Simulation summary

A15 V3Pd [No. 223], substitutional arsenic impurity at the palladium site, 12.5% As-doped; HSE12; N(E) within ~0.4 eV of E_F 0.558 states/eV per atom
CaTi2O4-type magnesium chromite, substitutional sulfur impurity at the oxygen site (next to 3 Cr and 2 Mg), 1 in every 24 substituted; B3LYP (remark: not the ground state); theoretical largest spacing between adjacent energy levels near the Fermi level 3.414 eV; theoretical E_LUMO − E_HOMO 3.414 eV; total spin magnetic moment of the cell 36 μ_B; highest spin magnetic moment among all atomic sites 2.604 μ_B; vs lab value: MgCr2O4 (Fd-3m): band gap = 3.47 eV (nanostructure, UV-vis absorbance)
Be2Hf [P6/mmm], (11-20) surface, 7.5 Å film; DFT (PBEsol); N(E) within ~0.2 eV of E_F 0.991 states/eV per atom
CuAgIn2Te4 [No. 6]; PET-MAD-S 1.6 (machine-learned potential); mixing enthalpy with respect to R3m CuInTe2 and R3m AgInTe2 -1.212 meV per atom